Computed values

VSr3O4 (P2/c) by PET-OMat-S (machine-learned potential) (remark: without LO-TO splitting) => top optical phonon 457 cm⁻¹
NiAs-type CuSn, +1.2% biaxial strain in the (10-10) plane by r²SCAN (remark: without LO-TO splitting) => top optical phonon 215 cm⁻¹
Zr2TaSiC4 (P3m1) by r²SCAN (remark: without LO-TO splitting) => top optical phonon 746 cm⁻¹
MoHfS3Te (P3m1), at 3 GPa by rVV10 (remark: without LO-TO splitting) => top optical phonon 418 cm⁻¹
ordered Mg0.25Hg0.75S0.25Se0.5Te0.25 (Cm), +2.4% biaxial strain in the (100) plane, other dimensions held by GGA-PBEsol (remark: without LO-TO splitting) => top optical phonon 292 cm⁻¹
tantalum tetratelluride (P4/mcc) by DFT-LDA (remark: without LO-TO splitting) => top optical phonon 185 cm⁻¹
manganese(IV) oxide (Pnnm), at 4.5 GPa by DFT-LDA (remark: without LO-TO splitting) => top optical phonon 781 cm⁻¹ [experimental value: MnO2 (lambda, delithiated spinel, Fd-3m) at ambient pressure: highest zone-centre phonon 640 cm⁻¹ (powder, ex situ Raman mapping)]
Ru6ZrSi4 (P-6m2) by MACE-MPA-0 (machine-learned potential) (remark: without LO-TO splitting) => top optical phonon 382 cm⁻¹
PbSi2CGe2 (Imm2) by PET-MAD-S 1.6 (machine-learned potential) (remark: without LO-TO splitting) => top optical phonon 900 cm⁻¹
AlPSiS (P3m1) by rev-vdW-DF2 (remark: without LO-TO splitting) => top optical phonon 518 cm⁻¹
PtAuZn (I4mm) by GGA-PBEsol (remark: without LO-TO splitting) => top optical phonon 205 cm⁻¹
Mo3N2 (R-3m) by GGA-PBEsol (remark: without LO-TO splitting) => top optical phonon 600 cm⁻¹